Simulation summary

CdSn4S5 [R-3m, #166] was studied in r2SCAN+SOC, where its volume equals 24 Å³ per atom.

ZrVGe [I4/mmm, #139] was studied in r2SCAN+rVV10, where its volume equals 17 Å³ per atom.

Within DFT-r2SCAN, InAsS [P21/m, #11] is found to have a volume of 22 Å³ per atom.

YNi2Si2 [I4/mmm, #139] (biaxial ε_∥ = +1%, (110) plane) was studied in DFT-HSE06, where its volume equals 15 Å³ per atom. Experiment gives unstrained YNi2Si2 (I4/mmm) a volume of 14.97 Å³/atom (diffraction).